Computed values

At the r²SCAN+rVV10 level, KLaAuAs (P4/mmm) shows a net magnetic moment μ of 0.00 μB/atom.
At the r²SCAN+rVV10 level, a (1 1 0)-oriented surface of aluminum tantalate (C2/m) shows a surface energy γ of 1.23 J/m^2.
According to r²SCAN, UAuSn (P63mc) has a net magnetic moment μ of 0.00 μB/atom.
At the HSE level, Ag16Be8Ge7RuO32 (I-4) shows a mean atomic volume of 11.9 Å3/atom.
At the r²SCAN level, ThTa26C27 (Fm-3m) shows an incompressibility of 323 GPa.
At the HSE level, copper aluminum oxide (P41212) shows a mean atomic volume of 11.9 Å3/atom. Measurements on CuAlO2 (R-3m) find a volume of 10.04 Å³/atom (diffraction).
According to r²SCAN, LiCoPt2 (P4/mmm) (remark: the magnetic order is undecided) has a net magnetic moment μ of 0.00 μB/atom.
According to r²SCAN, Ag2Pt2O7 (Fd-3m) has a mean atomic volume of 11.6 Å3/atom.
According to r²SCAN, KHf20Ta6C24Se4 (P2/m) has a net magnetic moment μ of 0.00 μB/atom.
According to r²SCAN, the (20-21) surface of PdReN2 (P63/mmc) has a surface energy γ of 2.57 J/m^2.
At the r²SCAN level, Sc16Cu15 (Fm-3m) (without spin polarization) shows a mean atomic volume of 17.4 Å3/atom.
At the r²SCAN level, molybdenum trioxide (I23) shows an incompressibility of 41 GPa.
According to r²SCAN, HZO (P21/c) has a crystallographic density D_x of 7.91 g/cm^3, an energy above the convex hull of competing phases of 10 meV/atom and an atomization energy per atom of 7.66 eV per atom.
At the r²SCAN level, Sc2AlN (P63/mmc) shows a mean atomic volume of 16.1 Å3/atom.
At the PBEsol, with faces that a learned potential relaxed and DFT didn't level, Li2MgTi3O8 (P4332) shows an E_form of a 5 nm particle from MLFF-relaxed slabs not re-relaxed in DFT of -2.803 eV per atom.
At the r²SCAN0 level, Ba24CuHf5O36 (P-1) (remark: the magnetic order is undecided) shows a site magnetic moment (max.) of 0.35 Bohr magnetons and a μ_0M of 0.01 T.
At the r²SCAN+U level, WBO4 (I41/amd) shows a mean atomic volume of 8.9 Å3/atom.
At the HSE level, Bi3Zn2Ta3O14 (R-3m) shows an E_f of -2.06 eV per atom.
At the r²SCAN+rVV10 level, CuAsS2 (R-3) shows a calculated E_g of 0.91 eV.
At the r²SCAN level, Mn4CoAs4 (I4/m) shows an E_f of -0.37 eV per atom.
According to r²SCAN, Sc3Ti4WN8 (I4/mmm) has an incompressibility of 274 GPa.
According to r²SCAN, a (1 0 0)-oriented surface of Ca4Ru6O19 (I23) has a surface energy γ of 0.90 J/m^2.
According to r²SCAN, Rh2Ge (Fm-3m) has a calculated E_g of 0.00 eV.
At the r²SCAN level, Ta2IrAl3 (Pm) shows an incompressibility of 203 GPa.
According to r²SCAN, Ca4YSb3 (P-31m) has a shear modulus μ of 26 GPa and an E-modulus of 66 GPa.
At the r²SCAN+U level, K2TiCl4 (Pbam) shows a site magnetic moment (max.) of 1.57 Bohr magnetons, a μ_0M of 0.00 T and an E(lowest non-FM order) − E(FM) of -1 meV per magnetic atom.
At the r²SCANh level, KNa11BiNb3O16 (Cm) shows a mean atomic volume of 12.6 Å3/atom.
At the r²SCAN level, CaIrO4 (P21) shows a crystallographic density D_x of 6.71 g/cm^3, an energy above the convex hull of competing phases of 55 meV/atom, an atomization energy per atom of 5.02 eV per atom and a density of states at the Fermi level of 0.14 per eV per atom.
According to r²SCAN, La4SnBiON (Pmn21) has a calculated direct band gap of 0.19 eV.
According to the study of doping limits (r²SCAN, against HSE06's band edges), K2TaNbO6 (P4mm) has a p-type pinning level E_pin − E_VBM of 0.98 eV and an E_CBM − E_pin for n-type doping of -1.30 eV.
According to r²SCAN, MgSi(BO3)2 (R-3) has an E_f of -2.78 eV per atom.
According to r²SCAN+rVV10, Cu2HgAl2Te5 (C222) has a net magnetic moment μ of 0.00 μB/atom.